First-principles data

With GGA-PBEsol, we obtain for C54 TiSi2 (No. 70) (+2.4% isotropic strain within the (001) plane) a volume per atom of 14.4 Å³ per atom. Experiment gives unstrained TiSi2 (Fddd) a volume of 14.14 Å³/atom (diffraction).
Calculations on B3 ZnO (+1.5% uniaxial strain parallel to [111]) with Tersoff (force field) yield a strain energy per atom of 1.236 meV/atom and a uniaxial stress σ (positive in tension) of 2.281 GPa.